Calculated properties

Task: estimate the r2SCAN+D3(BJ)-ATM result for CdZnS2 (P-4m2).
Answer: calculated E_gap 1.96 eV

Task: estimate the DFT (r2SCAN) result for O4 Rb1 Sr1 V1 (P2_12_12_1, #19).
Answer: calculated k-mesh bandgap (can be wider than the actual bandgap, values under 0.1 eV given as 0) 3.94 eV

Q: What does DFT (LDA) give for Co1 Mn1 Ni6 (P4/mmm, #123)?
A: The density of states N(E) averaged over approximately EF ± 0.2 eV is 1.496 states/eV per atom, the electron spin polarization in an energy window around EF is -45.78 % and the highest spin magnetic moment among all atomic sites is 2.927 Bohr magnetons.

Experiment gives unstrained HfO2 (monoclinic, P21/c) a band gap of 5.8 eV.
Q: What does GW (G0W0 from PBE) give for hafnium dioxide (P4_2/nmc, #137) (ε_biax = -0.8% in the (001) plane)?
A: The calculated E_gap is 6.35 eV.

Experimentally, unstrained Pb2ScTaO6 (Fm-3m) has a highest zone-centre phonon of 830 cm⁻¹ (Raman scattering).
Task: estimate the DFT (LDA) result for lead scandium tantalum oxide (P4/mmm, #123) (same cell size and shape as Ba2ScTaO6) (remark: without LO-TO splitting).
Answer: top zone-centre optical mode 730 cm^-1

Task: estimate the DFT-PBEsol result for Co3 Ge2 Si1 W3 (P-6, #174).
Answer: D(EF) 0.977 states/eV per atom

Task: estimate the DFT-PBE result for ordered GaP0.5As0.5 (P3m1, #156).
Answer: softest optical mode frequency at q = 0 (negative if unstable) 65.66 cm^-1

Q: What does DFT-PBE give for CaNi4O8 (R-3m)?
A: The cell volume per atom is 12.2 Å³ per atom.